DFT results

AlB2-type TaB2 (P6/mmm)
functional: PBEsol
remark: doubtful
ab-plane electron-phonon resistivity at 300 K: 9.599 μΩ cm
phonon-limited electrical resistivity ρc at 300 K: 9.451 μΩ cm
electron-phonon mass enhancement parameter λ: 0.864
measured: resistivity = 33 μΩ cm (298 K), resistivity = 14 μΩ cm (295 K, handbook value)

tetragonal ordered Mg0.5Zn0.5O (I-42d)
functional: PBEsol
mean atomic volume: 11.9 Å³/atom